PET-MAD-S 1.6 (machine-learned potential) gives cadmium aluminate (space group No. 11) ((001) plane strained biaxially by -1%) an average volume per atom of 10.1 Å³ per atom.
AM05 predicts that RbNaZnS$_{2}$ (space group No. 15) has an average volume per atom of 25.4 Å³ per atom.
r2SCAN predicts that SnGeSe$_{2}$ (space group No. 12) (+2% [0001] uniaxial strain) has an average volume per atom of 24.8 Å³ per atom.
Experiment gives C24H12 (P21/c) at ambient pressure a volume of 9.92 Å³/atom (diffraction). PET-MAD-S 1.6+D3(BJ) (machine-learned potential) predicts that coronene (space group No. 14) (at 6 gigapascals) (remark: doubtful: it relaxed to a cell whose proportions differ from the given one's by over 8%) has an average volume per atom of 7.6 Å³ per atom.